WP (space group F-43m)
functional: PW91
cell volume per atom: 20.0 Å3/atom
observed: WP (Pnma): volume = 14.39 Å³/atom (diffraction)

NiWO4 (space group P2/c), spins ferromagnetic
functional: BLYP
maximum local spin moment: 1.536 μB
observed: NiWO4 (P2/c): ordered moment = 2.25 μB (for Ni, by neutron diffraction, on a single crystal)